{"formula": "an isolated pair of neutral Si and Br atoms", "case": "lowest electronic state found, spin-unrestricted", "xc": "scalar-relativistic r²SCAN", "⟨S²⟩ at 0.5 Å": 3.76, "⟨S²⟩ at 0.6 Å": 3.76, "⟨S²⟩ at 0.7 Å": 0.75, "⟨S²⟩ at 0.8 Å": 0.81, "⟨S²⟩ at 0.9 Å": 0.78, "⟨S²⟩ at 1 Å": 0.77}
{"formula": "β-Si3N4(0001) surface terminated with 6.0 NH2 and 6.0 NH per nm²", "case": "band of the antisymmetric Si-N stretch of NH bonded to two Si (one mode per cell) at the reacting site before the step N-H* + Hf(OMe)4 → N-Hf(OMe)3* + MeOH, in-plane cell area of 1.5 nm²", "xc": "PBEsol", "mean length of the bonds involved in the stretch [Å]": 1.718}
{"formula": "Nb4N5", "sg": "I4/m", "xc": "rev-vdW-DF2", "average volume per atom [Å³ per atom]": 11.2, "lab value": "volume = 11.28 Å³/atom (diffraction)"}
{"formula": "homogeneous gas reaction RuCl4 + SiH3 → RuCl3 + SiH3Cl (abstraction route)", "xc": "r²SCAN-D4//ωB97X-D3(BJ)", "remark": "the same calculation in ωB97M-V missed its lab check on activation energies; the saddle lies below the separated products; a ground state's spin is unsure", "transition-state enthalpy relative to the free reactants at 298 K for the quartet pathway [kJ/mol]": -208.0}
{"formula": "W substitutional at the Te site of freestanding single-layer 2H-WTe2", "xc": "HSE06", "remark": "such values missed their lab check", "charge-state transition level (+1/0) referenced to the VBM [eV]": 0.46, "charge-state transition level (+1/0) under the CBM [eV]": 1.06, "Fermi-level position of the +1/0 charge-state transition, with the vacuum level as zero [eV]": -4.54, "charge-state transition level (0/-1) referenced to the VBM [eV]": 1.02, "charge-state transition level (0/-1) under the CBM [eV]": 0.51, "Fermi-level position of the 0/-1 charge-state transition, with the vacuum level as zero [eV]": -3.98}
{"formula": "amorphous indium gallium oxide with an atomic In:Ga ratio of 2:1", "case": "In atom (bonded to 4 O; 3.78 Å from the defect) at interstitial H (charge -1; as H on metal; nearest metals Ga at 1.8 Å, In at 1.8 Å, In at 2.9 Å, Ga at 3.0 Å and Ga at 3.3 Å)", "xc": "LAK on r²SCAN geometries", "remark": "such values missed their lab check, which had only other elements; a learned potential made the glass; usually not the lowest form at this charge", "C_Q(¹¹⁵In) [MHz]": -326}
{"formula": "Ga1 P1", "sg": "F-43m", "case": "Cu in an interstitial site at the intrinsic (111) stacking fault, charge state +1", "xc": "PBEsol on rescaled r²SCAN geometries (VASP)", "remark": "not checked against measurements; uncertain by about 0.005 eV from the potential step across the fault", "minimum segregation energy over sites in the planar fault, for the side of the polar fault on which the defect has the lower energy, negative if bound to the fault [eV]": 0.086, "minimum segregation energy over sites near the planar fault, for the side of the polar fault on which the defect has the lower energy, negative if bound to the fault [eV]": -0.015}
{"formula": "first intermediate in the aqueous cleavage of the Ge-O bond of Ge(OH)2F-OGe(OH)3 (a cluster model of GeO2) by acid hydrolysis with H3O⁺", "case": "3 further explicit waters, etchant at 1 mol/L, associative path; at this point: adduct", "xc": "ωB97M-V/SMD//B3LYP-D4", "Wiberg bond order between the central Ge and the leaving O": 0.71, "IAO-derived charge of the germanium center [e]": 1.80, "IAO-derived partial atomic charge on the O being displaced [e]": -0.93}
{"formula": "gas-phase dissociation Mo(allyl)(CO)2⁻ → Mo(allyl)(CO)⁻ + CO", "xc": "ωB97M-V//ωB97X-D3(BJ)", "remark": "not checked against measurements; a ground state's spin is unsure", "energy change on dissociation at 0 K [eV]": 2.51}
{"formula": "rock salt Al0.67Sc0.33N with Zn on 6.25% of the cation sites and compensating vacancies on 2.08% of the N sites", "case": "stress-free, one quasi-random Al29Sc16Zn3N47 cell", "xc": "LDA", "remark": "not checked against measurements", "a lattice parameter [Å]": 4.193}
{"formula": "MoH2Cp adsorbed on Si-terminated Mo3Si(110)", "xc": "RPBE//rev-vdW-DF2", "remark": "the same calculation in rev-vdW-DF2 missed its lab check", "formation energy with Mo(s), CH4(g) and H2(g) as reference states [eV]": 5.49}
{"formula": "amorphous indium gallium oxide with an atomic In:Ga ratio of 3:1", "case": "In atom (bonded to 6 O at 2.06 to 2.25 Å), melt-quench model no. 1, without defects", "xc": "r2SCAN", "remark": "such values missed their lab check, which had only other elements; a learned potential made the glass; the sign means little, as η is near 1", "C_Q(¹¹⁵In) [MHz]": 173, "electric-field-gradient (EFG) asymmetry η": 0.92}
{"formula": "amorphous In-Ga-Zn oxide (In:Ga:Zn = 1:4:1)", "case": "O atom (bonded to 1 In and 2 Ga; 2.63 Å from the defect) at interstitial H (charge -1; as a hydroxyl; nearest metals Ga at 2.4 Å, Ga at 2.5 Å, Ga at 2.9 Å, In at 3.1 Å and Ga at 3.3 Å)", "xc": "LAK on r²SCAN geometries", "remark": "such values missed their lab check; a learned potential made the glass; metals trap two of the electrons, and in HSE06 such forms are almost never as stable as charge +1", "¹⁷O QCC (C_Q) [MHz]": 5.04}
{"formula": "dimerized Si(100)-(2×1), θ(H) = 1 ML, one H on every dimer atom", "case": "reaction Si-H* + SiH3(NiPr2) → Si-SiH3* + HNiPr2 (ligand exchange on a hydrogen-ended surface), A = 1.18 nm² per surface cell", "xc": "HSE06-D3(BJ)//r²SCAN+rVV10", "remark": "not checked against measurements", "surface reaction barrier from the adsorbed reactant, E_act [eV]": 0.88, "transition-state energy relative to the separated reactants [eV]": 0.32, "reverse barrier from the adsorbed products [eV]": 0.85, "overall reaction barrier, maximum energy rise from any state to a subsequent state, including product desorption [eV]": 0.88}
{"formula": "reaction RhCp(CO)2* → Rh(CO)2* + (Cp)* on Rh(111) precovered with 1.3 (Cp) per nm²", "case": "in-plane cell area 1.57 nm²", "xc": "r²SCAN+rVV10//rev-vdW-DF2", "remark": "the same calculation in rev-vdW-DF2 missed its lab check on clean surfaces' barriers; DFT didn't follow the whole path; the slab's lower magnetic state isn't used; the clean surface's value is doubtful", "change in transition-state energy from the clean surface, with both energies relative to the gas [eV]": 0.03}
{"formula": "gas-phase dissociation SiMe(OMe) → SiMe + OCH3", "xc": "ωB97M-V//ωB97X-D3(BJ)", "remark": "not checked against measurements", "bond dissociation energy at 0 K [eV]": 4.74}